Simulation summary

Task: estimate the rev-vdW-DF2 result for rock-salt CaTe [Fm-3m].
Answer: theoretical band gap 1.47 eV
Experimentally, CaTe (Fm-3m) has an optical gap of 4.1 eV.

Q: What does r2SCAN meta-GGA give for HfV3N4 [P4/mmm] (on the lattice of HfTi3N4)?
A: The theoretical band gap is 0.00 eV.

Q: What does DFT (PBE) give for In4SbP3 [P-43m] (remark: doubtful: so small a gap may close between the k-points)?
A: The theoretical band gap is 0.03 eV.

Task: estimate the MS2 result for TiNbC₂ [No. 166].
Answer: theoretical band gap 0.00 eV

Q: What does DFT-LDA give for dipotassium monosulfide [No. 225] (under 6 GPa)?
A: The theoretical band gap is 2.64 eV.

Task: estimate the HSE06 hybrid DFT result for potassium magnesium hydride [No. 221] (uniaxial strain ε = -0.75% along [111]).
Answer: theoretical band gap 3.63 eV

Q: What does PBEsol+D3(BJ) give for ordered K₂Te₀.₂₅Se₀.₇₅ [No. 221]?
A: The theoretical band gap is 2.35 eV.

Task: estimate the DFT (PBEsol) result for antifluorite dipotassium selenide [No. 225] (under 1 GPa).
Answer: theoretical band gap 2.23 eV

Q: What does DFT (PBE) give for SiC [P3m1] (-1.5% biaxial strain in the (0001) plane)?
A: The theoretical band gap is 0.40 eV.
Measurements on unstrained SiC (phase not stated) find a band gap of 3.23 eV (one of several polytypes).

Q: What does r2SCANh give for ordered Sc₀.₅In₀.₅N [No. 115] (uniaxial strain ε = +2.4% along [001])?
A: The theoretical band gap is 2.26 eV.

Task: estimate the GW (G0W0@PBE) result for fluorite cadmium difluoride [No. 225].
Answer: theoretical band gap 5.41 eV
In the lab, it shows a band gap of 8.0 eV (cubic fluorite).

Task: estimate the r2SCAN meta-GGA result for strontium disilicide [No. 166].
Answer: theoretical band gap 0.00 eV
As measured, SrSi2 (SrSi2 type, P4332) has a band gap of 0.04 eV (thermal gap from carrier density at 180-300 K, Hall carrier density).

Q: What does HSE06@PBE give for lithium zirconium nitride [No. 164]?
A: The theoretical band gap is 2.92 eV.

Q: What does PBE0@PBE give for cadmium germanium nitride [No. 166] (lattice parameters set to ZnGeN₂ values)?
A: The theoretical band gap is 3.23 eV.

Q: What does DFT (PBEsol) give for CaAs₂O₆ [No. 162] (lattice parameters set to CaSb₂O₆ values)?
A: The theoretical band gap is 1.50 eV.

Q: What does DFT (PBE) give for cubic trilithium antimonide (+1.6% strain along [110], no Poisson relaxation)?
A: The theoretical band gap is 0.65 eV.
As measured, unstrained Li3Sb (β, Fm-3m) has a band gap of 1.25 eV.

Task: estimate the HSE06@PBE result for CdHgS2 [Cm].
Answer: theoretical band gap 1.23 eV

Q: What does DFT-LDA give for AlB2-type titanium diboride (under 7.5 GPa)?
A: The theoretical band gap is 0.00 eV.
In the lab, TiB2 (P6/mmm) at ambient pressure shows a band gap of 0 eV (a metal, no gap).

Q: What does B3PW91 give for GaBP₂ [No. 115]?
A: The theoretical band gap is 1.53 eV.

Q: What does HSE06@PBE give for ordered Zn₀.₇₅Cd₀.₂₅S [No. 215]?
A: The theoretical band gap is 2.93 eV.
When Zn0.75Cd0.25S (alloy, P63mc) is measured, the band gap is 3.2 eV (film, optical absorption).

Q: What does HSE06 hybrid DFT give for inverse perovskite Sr₃NSb (biaxially strained by +0.8% in the (111) plane)?
A: The theoretical band gap is 0.94 eV.
Experiment gives unstrained Sr3NSb (Pm-3m) a band gap of 1.15 eV (powder, diffuse reflectance).

Task: estimate the HSE06@PBE result for BaGaGeH [P3m1].
Answer: theoretical band gap 0.60 eV

Q: What does HSEsol give for Cu₃AgBr₄ [No. 221]?
A: The theoretical band gap is 1.60 eV.

Task: estimate the DFT (PBEsol) result for AgCuIn [F-43m].
Answer: theoretical band gap 0.00 eV